{"compound": "copper sulfide CuS₂", "space_group": "Pnma, no. 62", "method": "r2SCAN", "net spin moment [μ_B/atom]": 0.00}
{"compound": "BFO₃Si", "space_group": "P2₁, no. 4", "method": "r²SCAN+rVV10", "calculated minimum direct energy gap [eV]": 7.44}
{"compound": "demicheleite-(Cl) (BiClS)", "space_group": "Pnma, no. 62", "method": "HSE06+D3", "cell volume per atom [Å^3/atom]": 24.5, "lab value": "volume = 25.33 Å³/atom (diffraction)"}
{"compound": "copper manganese fluoride CuMnF₄", "space_group": "P1̄, no. 2", "method": "r2SCAN", "calculated minimum direct energy gap [eV]": 0.22}
{"compound": "palladium chloride PdCl₃", "space_group": "Immm, no. 71", "method": "r²SCAN+rVV10", "E_form [eV atom⁻¹]": -0.62}
{"compound": "cesium silver fluoride Cs₄Ag₃F₁₂", "space_group": "Im3̄, no. 204", "method": "PBE", "net spin moment [μ_B/atom]": 0.05}
{"compound": "Mo-Be compound MoBe₁₂", "space_group": "I4/mmm, no. 139", "method": "r2SCAN", "E_form [eV atom⁻¹]": -0.13}
{"compound": "β-Li₃O₄V", "method": "HSE06", "calculated minimum direct energy gap [eV]": 5.81, "lab value": "optical gap = 3.87 eV (single crystal, UV-visible transmission edge)"}
{"compound": "potassium thallium sulfide KTlS", "space_group": "P6₃/mmc, no. 194", "method": "r2SCAN", "E_form [eV atom⁻¹]": -0.75}
{"compound": "Nb-Os-Pt compound Nb₆OsPt", "space_group": "Pm3̄, no. 200", "method": "r2SCAN", "mass per unit volume [g/cm^3]": 11.39, "E_hull (compound itself excluded from the hull) [meV atom⁻¹]": -17, "cohesive energy [eV atom⁻¹]": 6.95, "electronic density of states at the Fermi level N(E_F) [per eV per atom]": 0.57}
{"compound": "thallium yttrium telluride TlYTe₂", "space_group": "P6₃/mmc, no. 194", "method": "HSE06", "calculated minimum direct energy gap [eV]": 2.14}
{"compound": "Be₂CsO₈RbV₂", "space_group": "P3̄m1, no. 164", "method": "r²SCAN+rVV10", "mass per unit volume [g/cm^3]": 3.85, "E_hull (compound itself excluded from the hull) [meV atom⁻¹]": 24, "cohesive energy [eV atom⁻¹]": 5.69}
{"compound": "CuCl2", "space_group": "Pnnm", "method": "LDA+U", "spin-spiral wave vector magnitude q from the generalized Bloch theorem [° per nm]": 234}
{"compound": "rubidium sulfide Rb₂S₂", "space_group": "Immm, no. 71", "method": "G0W0@r²SCAN, before the exciton", "calculated G0W0 band gap without excitonic effects [eV]": 4.18}
{"compound": "K-Bi compound KBi", "space_group": "P2₁/c, no. 14", "method": "r²SCAN+rVV10", "incompressibility [GPa]": 15}
{"compound": "potassium gold selenide KAu₃Se₂", "space_group": "P3̄m1, no. 164", "method": "r2SCAN", "mass per unit volume [g/cm^3]": 7.65, "E_hull (compound itself excluded from the hull) [meV atom⁻¹]": 5, "cohesive energy [eV atom⁻¹]": 3.17}